First-principles data

revTPSS gives ordered W0.5Mo0.5O3 (Cmm2) (remark: doubtful: it includes the strain energy of another functional's geometry) a ΔHf of -1.91 eV/atom. LDA predicts that BiKO6Zr2 (Pmm2) (remark: doubtful) has a hole effective mass mh* harmonically averaged over directions of 1.725 m_0. PBEsol gives β-AlCuO2 a maximum first-shell Al–neighbour separation r_max of 1.790 Å. SevenNet-l3i5 (machine-learned potential) predicts that Ge6O8Si (P6_3mc) (remark: without LO-TO splitting) has a top zone-centre optical mode of 811 1/cm. PBE predicts that CoFe3MnPd3 (Pmm2) has a theoretical E_gap of 0.00 eV. PBE gives Mn4Te3Se (R-3m) (+0.75% uniaxial strain along [0001]) a magnetization M of 0.00 μB/atom. r²SCAN gives Fe4Ni (C2/m) a D(EF) of 0.910 states/eV per atom, a spin polarization near the Fermi level of -70.63 % and a largest local spin magnetic moment μ_spin of 2.878 μ_B. HSE06 gives CaGaGeH (P3m1) a theoretical E_gap of 0.98 eV. GFN1-xTB (tight binding) gives ordered W0.5Mo0.5SSe (P-6m2) an incompressibility of 54 GPa. PBEsol predicts that MnZn (Pm-3m) has a mean atomic volume of 12.7 Å3/atom. As measured, it has a volume of 14.47 Å³/atom (diffraction). HSE06@PBE gives O3W (Pm-3m) (+1.6% (111) biaxial strain) a theoretical E_gap of 2.13 eV. As measured, unstrained O3W (γ, monoclinic I) has a band gap of 2.6 eV (298 K). PBEsol predicts that wurtzite AlN (uniaxial [1-100] strain of +1%, laterally clamped) has a theoretical smallest valence-to-conduction band gap at the same k-point of 3.999 eV. When unstrained AlN (P63mc) is measured, the band gap is 6.02 eV (298 K, direct).